We ran AM05 on galena (PbS) (Fm-3m) and found that its volume is 26.4 Å³/atom. When it is measured, the volume is 25.98 Å³/atom (200 K, diffraction). We ran SevenNet-0 (machine-learned potential) on TaCuS3 (Pnma) and found that its volume is 20.2 Å³/atom. When it is measured, the volume is 19.80 Å³/atom (diffraction). We ran PET-OMat-S (machine-learned potential) on CoFe2Mn (P-6m2) and found that its volume is 10.3 Å³/atom. When Ni2CoMn (Pmmm) is calculated with SevenNet-0 (machine-learned potential), the volume is 11.1 Å³/atom. When Nb2Se5 (I4/mmm) (at 6 GPa) is calculated with GFN1-xTB (tight binding), the volume is 23.3 Å³/atom. We ran bond-order (force field) on Cd3SeTe2 (P3m1) (P3m1 order with 33% unlike pairs) and found that its volume is 31.8 Å³/atom. We ran PBEsol on AuSr2SbS4 (Pmmm) (at 1.5 GPa) and found that its volume is 23.1 Å³/atom. We ran PBE on YLaN2 (P4/mmm) and found that its volume is 16.8 Å³/atom. When 6H-silicon carbide (-1.6% biaxial strain in the (0001) plane) is calculated with Vashishta (force field), the volume is 10.1 Å³/atom. Experiment gives unstrained SiC (6-layer polytype, P63mc) a volume of 10.36 Å³/atom (diffraction). When CdZnS2 (R3m) is calculated with LDA, the volume is 21.4 Å³/atom. When SnInAg7Au (Pm) is calculated with r2SCAN, the volume is 18.9 Å³/atom. When PdNi3Si4 (Pm) is calculated with PBE, the volume is 13.0 Å³/atom. When TiGeSi2O8 (Immm) is calculated with MACE-MPA-0 (machine-learned potential), the volume is 9.1 Å³/atom. We ran GFN1-xTB (tight binding) on InGa2ScN4 (P-42m) (+1% uniaxial strain along [100]) and found that its volume is 12.0 Å³/atom. When Sn4Rh6YLa (P6/mmm) is calculated with PBE, the volume is 20.1 Å³/atom. We ran LDA on FeSi (iron monosilicide) (F-43m) (remark: doubtful) and found that its volume is 15.8 Å³/atom. When MgZnSn2O6 (R3) is calculated with MACE-MPA-0 (machine-learned potential), the volume is 11.8 Å³/atom. We ran PET-OMat-S (machine-learned potential) on Al2NiTa (I4/mmm) and found that its volume is 14.9 Å³/atom. When Ni3CoO4 (Cmmm) (+3% uniaxial strain along [001]) is calculated with PET-OMat-S (machine-learned potential), the volume is 9.7 Å³/atom. We ran LDA on body-centered cubic gold and found that its volume is 16.9 Å³/atom. Measurements on Au (Fm-3m) find a volume of 16.88 Å³/atom (293 K, diffraction). When Hg3Sb2 (Pn-3m) is calculated with PBEsol, the volume is 30.8 Å³/atom. When Ba3Fe2O5Se (P4/mmm) is calculated with PBEsol, the volume is 16.5 Å³/atom. When trigonal lithium hexafluorozirconate (-1% biaxial strain in the (0001) plane) is calculated with CHGNet 0.3.0 (machine-learned potential), the volume is 11.6 Å³/atom. Experimentally, unstrained Li2ZrF6 (P-31m) has a volume of 11.09 Å³/atom (diffraction). When WTiO5 (I4mm) (at 10 GPa) is calculated with PBE, the volume is 16.5 Å³/atom. We ran PBE+D3(BJ) on GaBiSe2Te (R3m) and found that its volume is 26.6 Å³/atom. When CsCl-type rubidium bromide is calculated with PBEsol, the volume is 33.8 Å³/atom. Experimentally, RbBr (Fm-3m) has a volume of 40.65 Å³/atom (diffraction). When molybdenum(VI) oxide-II is calculated with rVV10, the volume is 12.9 Å³/atom. Experimentally, MoO3 (Pnma) has a volume of 12.69 Å³/atom (diffraction). We ran PBE on Ni (nickel) and found that its volume is 10.9 Å³/atom. Experimentally, it has a volume of 10.94 Å³/atom (diffraction). When CdIn2S4 (cadmium indium sulfide) (Fd-3m) is calculated with PBE, the volume is 24.3 Å³/atom. Experiment gives it a volume of 22.48 Å³/atom (diffraction). When AlGa6Sb2As5 (Cm) is calculated with PBEsol+D3(BJ), the volume is 24.1 Å³/atom. We ran PBE on VZr3N (Cmcm) and found that its volume is 17.3 Å³/atom. When ZnCdSe2 (P3m1) is calculated with LDA, the volume is 24.2 Å³/atom.